DFT results

Calculations on K2CuNbSe4 (Fddd, #70) with r²SCAN+rVV10 yield a magnetization M of 0.0 Bohr magnetons per atom.
Calculations on Cs2LiScCl6 (Fm-3m, #225) with r²SCAN+rVV10 yield a min. optical phonon freq. (Γ point) of 60 1/cm, an ω_max(Γ) with LO–TO splitting of 342 1/cm and an average frequency ω_avg of the polar lattice vibrations of 131 1/cm.
Calculations on K(NO2)(SO4) (P3) with r²SCAN yield a volume per atom of 13 A^3/atom.
With r²SCAN+rVV10, we obtain for NaTi2S4 (P2/m, #10) (remark: the magnetic order is undecided) a magnetization M of 0.0 Bohr magnetons per atom.
With G0W0@r²SCAN, we obtain for BaZnPF (P4/nmm) a minimum direct G0W0 band gap (r2SCAN starting point) of 1.49 eV and a G₀W₀/r²SCAN gap difference Eg(direct) − Eg(fundamental) of 0.00 eV.
With r²SCAN, we obtain for Ti5Al2C2N (R-3m, #166) a magnetization M of 0.0 Bohr magnetons per atom.
With r²SCAN, we obtain for LiMnO4 (Cmcm, #63) a calculated density of 2.93 g cm⁻³, a formation energy ΔEcp relative to the most competing phases of 146 meV atom⁻¹ and an E_coh of 4.20 eV atom⁻¹.
With r²SCAN, we obtain for LiCuS4 (P2/m, #10) a calculated density of 3.25 g cm⁻³, an E_coh of 3.31 eV atom⁻¹ and a D(EF) of 0.425 per eV per atom.
Calculations on orthorhombic CaH2 with r²SCAN yield a volume per atom of 12 A^3/atom. Experimentally, it has a volume of 11.98 Å³/atom (diffraction).
With r²SCAN, we obtain for wurtzite CdTe a magnetization M of 0.0 Bohr magnetons per atom.
With r²SCAN+rVV10, we obtain for TeO2 (Fdd2) a calculated density of 5.74 g cm⁻³, a formation energy ΔEcp relative to the most competing phases of 21 meV atom⁻¹ and an E_coh of 3.83 eV atom⁻¹. As measured, TeO2 (P41212) has a density of 5.9 g/cm³ and a cohesive energy of 241.8 kcal/mol.
With r²SCAN, we obtain for Al4P2S3 (Cc, #9) an average electron effective mass of 0.40 m₀.